According to Boltzmann equation in PBEsol, Al2SbAs in I-42d (temperature: 300) has a PBEsol-BTE ⟨κ_lat⟩ at 300 K of 29.92 W/m·K, a PBEsol Boltzmann-transport lattice thermal conductivity κ_l along the lowest-κ direction at 300 K of 28.16 W/m·K, a ratio of highest to lowest directional lattice thermal conductivity at 300 K from the Boltzmann transport equation with PBEsol of 1.09, a mean relative phonon linewidth at 300 K (BTE, PBEsol) of 0.32 % and a coherence fraction κ_C/κ_L at 300 K (PBEsol, BTE) of 0.59 %. At the r2SCAN level, alpha-CoSO4 shows a highest magnetic moment on any atom of 2.56 Bohr magnetons, a spontaneous magnetization of 0.00 T and an energy by which FM order is favored over the best competing order of -12 meV per magnetic atom. As measured, CoSO4 (Cmcm) has an ordered moment of 3.3 μB (CrVO4 type, for Co). According to r2SCAN, YCuSb2 in P4/nmm has a density of 7.19 g cm⁻³, an energy relative to the most stable decomposition products of 0 meV atom⁻¹, an atomisation energy per atom of 3.98 eV per atom and a DOS at E_F of 0.30 per eV per atom. At the r2SCAN+rVV10 level, Sr2ZnAl in Amm2 shows a G of 17 GPa and a tensile modulus of 43 GPa. At the r2SCAN level, the (001) surface of Te2O5 in P21 shows a VBM depth below vacuum of 7.42 eV. At the r2SCAN+rVV10 level, Ca2Rh3Bi5 intermetallic in Ibam shows a density of 9.62 g cm⁻³, an energy relative to the most stable decomposition products of 114 meV atom⁻¹, an atomisation energy per atom of 3.84 eV per atom and a DOS at E_F of 0.45 per eV per atom. At the HSE06 level, Ag2CdSiTe3Se in Cm shows a calculated E_g^dir of 1.09 eV, a calculated electronic band gap E_g with SOC included of 0.95 eV, a density of 5.63 g cm⁻³ and an energy relative to the most stable decomposition products of 34 meV atom⁻¹. At the r2SCAN+rVV10 level, cubic double perovskite Ba2MgWO6 shows a bulk elastic modulus of 141 GPa. Experimentally, it has a bulk modulus of 137 GPa (powder, high-pressure equation of state).